Simulation summary

## ScTa3Zr2 (No. 189)
r2SCAN-L results
average volume per atom: 20.5 A^3/atom

## double perovskite strontium aluminum tantalate (No. 225), under 2.5 GPa
DFT (r2SCAN) results
average volume per atom: 11.7 A^3/atom

## BeHg3S4 (No. 215)
hybrid DFT (HSE06) results
average volume per atom: 22.4 A^3/atom

## ordered Ta0.25Nb0.75Mo (No. 47), -0.8% strain applied along the [010] axis
PET-OMat-S (machine-learned potential) results
average volume per atom: 16.9 A^3/atom

## KAuSe (Cmcm)
DFT-LDA results
average volume per atom: 26.9 A^3/atom
experiment: volume = 29.27 Å³/atom (diffraction)

## PtCo3Si4 (No. 146)
DFT (r2SCAN) results
average volume per atom: 11.5 A^3/atom

## MnRh2Ga (No. 225)
optPBE-vdW results
average volume per atom: 14.0 A^3/atom

## CaSc2ZrO6 (No. 146)
MACE-MPA-0 (machine-learned potential) results
average volume per atom: 12.9 A^3/atom

## ZrTi3Au4Al4 (No. 12)
DFT (PBEsol) results
average volume per atom: 16.4 A^3/atom

## La2P (No. 141)
GAM results
average volume per atom: 34.7 A^3/atom

## spinel magnesium indium selenide
PET-OMAD-S (machine-learned potential) results
average volume per atom: 25.7 A^3/atom

## C3GeSi6 (No. 160)
DFT (r2SCAN) results
average volume per atom: 14.0 A^3/atom